First-principles data

crystal, symmetry, system, method, remark, result, experiment
SrSnP, P4/nmm, "neutral Sr vacancy, 24-atom cell, from the pure elements", r²SCAN, doubtful: it includes the strain energy of another functional's geometry, ΔEf 4.60 eV, -
Ru2PtNi, Cm, "(010) surface plane, 4.0 Å thin film", DFT-LDA, doubtful: it includes the strain energy of another functional's geometry, surface energy 3.06 J m⁻², -
tetragonal ZrOS, P4/nmm, "(100) surface plane, 9.0 Å thin film", GGA-PBE, -, mean nearest-neighbour (NN) spacing 2.303 Å; height difference between the highest and lowest nuclei in the film 8.628 Å; shortest nearest-neighbor distance 2.019 Å, -
RuIr, P-6m2, "(11-20) surface plane, 6.8 Å thin film", GGA-PBEsol, -, mean nearest-neighbour (NN) spacing 2.578 Å; height difference between the highest and lowest nuclei in the film 5.157 Å; shortest nearest-neighbor distance 2.574 Å, -
ZrTiN2I2, Pmm2, "sheet, 2 layers", HSE, -, calculated band gap 1.08 eV, -
smithsonite (ZnCO3), -, -, PBE+U, -, highest Γ-point phonon frequency of the simulation cell 1370 cm-1, -
Na2TaNbO6, Fm-3m, -, GGA-PBE, -, me* 0.41 m0, -
Ba2FeNbO6, P4/mmm, "neutral oxygen vacancy defect (next to 2 Nb), 30-site supercell", GGA-PBEsol, not the ground state, average DOS within approximately ±0.4 eV of the Fermi level 0.279 states/eV per atom; electron spin polarization in an energy window around EF -45.47 %; total magnetic moment per cell 11.27 μB; largest on-site spin moment 3.153 μB, -
Na2SO4-V, -, "(010) surface plane, 9.8 Å thin film", rSCAN, doubtful: it includes the strain energy of another functional's geometry, surface energy 0.48 J m⁻², -
CGeSi4, Imm2, "(100) surface, 7.2 Å film", GGA-PBEsol, -, mean nearest-neighbour (NN) spacing 2.138 Å; height difference between the highest and lowest nuclei in the film 6.238 Å; shortest nearest-neighbor distance 1.857 Å, -
InGaNSb, P3m1, "(11-20) surface plane, 3.9 Å thin film", vdW-DF-C09, doubtful: it includes the strain energy of another functional's geometry, surface energy 0.42 J m⁻², -
AlBiO3, R-3, "(11-20) surface, 5.0 Å film", GGA-PBEsol, -, mean nearest-neighbour (NN) spacing 1.901 Å; height difference between the highest and lowest nuclei in the film 4.294 Å; shortest nearest-neighbor distance 1.754 Å, -
Ta2VC3, Immm, "(010) surface plane, 4.4 Å thin film", optB88-vdW, -, average DOS within approximately ±0.2 eV of the Fermi level 0.456 states/eV per atom, -
ε-Ti2N, P42/mnm, "neutral H interstitial, 24-atom cell, Ti-rich", GGA-PBE, -, ΔEf -0.47 eV, -
Ge2SiP3, Cm, -, r2SCAN+rVV10, doubtful: it includes the strain energy of another functional's geometry, ΔHf -0.04 eV atom⁻¹, -
HfSnO4, Cmmm, "(010) surface, 3.4 Å film", GGA-PBEsol, doubtful: it includes the strain energy of another functional's geometry, surface energy 2.06 J m⁻², -
Zn4TeSSe2, Cm, -, r²SCAN, -, average volume per atom 23.3 Å³/atom, -
SnGeSTe, R3m, "(11-20) surface plane, 4.2 Å thin film", HSE, -, calculated direct band gap 1.841 eV, -
MgZn4O5, C2/m, "Ni substituting for Zn (site 1 of 2), 1 in 12", GGA-PBEsol, -, calculated widest DOS gap near the Fermi level EF 0.934 eV; calculated gap between the highest occupied and lowest unoccupied levels 0.934 eV, "Mg0.2Zn0.8O (wurtzite, P63mc): band gap 3.58 eV (film, 300 K, UV-Vis transmittance and reflectance)"
HfZrSi2, P2_1/c, "(001) surface plane, 12.2 Å thin film", GGA-PBE, -, average DOS within approximately ±0.2 eV of the Fermi level 0.589 states/eV per atom, -
Pb2CGe, R3m, -, GGA-PBE, -, average volume per atom 26.1 Å³/atom, -
TaSiC2, P3m1, "aluminum incorporated on the silicon sublattice (site 3 of 3), Al doping level: 16.7%", r²SCAN, -, average DOS within approximately ±0.4 eV of the Fermi level 0.295 states/eV per atom, -
InAlP2, P-4m2, "neutral P vacancy, 32-atom cell, from the pure elements", RPBE, doubtful: it includes the strain energy of another functional's geometry, ΔEf 2.89 eV, -
CsI3, Pnma, "(010) surface, 6.8 Å film", PBE0@PBE, -, IP 6.80 eV, -
K4SnSiO6, P2_1/m, -, r²SCAN, doubtful, average volume per atom 15.8 Å³/atom, -
IrTe2, P-3m1, "2D form, 3-layer", PBE+D3(BJ), -, average DOS within approximately ±0.2 eV of the Fermi level 0.667 states/eV per atom, -
LaYNb2O8, C2, "H substituting for O (site 1 of 4), 6.25% H", revPBE, doubtful, calculated gap between the highest occupied and lowest unoccupied levels 0.394 eV, -
Sb2STe2, R3m, -, DFT-LDA, doubtful: it includes the strain energy of another functional's geometry, ΔHf -0.16 eV atom⁻¹, -
orthorhombic PtSi, -, "(100) surface plane, 11.2 Å thin film", PET-OMat-S (machine-learned potential), -, surface energy 1.31 J m⁻², -
Hf4ZrC5, C2/m, "(110) surface, 12.3 Å film", GGA-PBE, doubtful: it includes the strain energy of another functional's geometry, surface energy 3.66 J m⁻², -
Sc2InN3, -, "(001)-oriented slab, ~10 Å thick ({110} of the parent cubic lattice), outermost Sc replaced by Y", GGA-PBEsol, -, conduction band minimum below the vacuum level 2.36 eV, -
LiBiO3, R-3c, -, r²SCAN, -, calculated direct band gap 0.878 eV, LiBiO3 (Pccn): optical gap 1.7 eV (diffuse reflectance)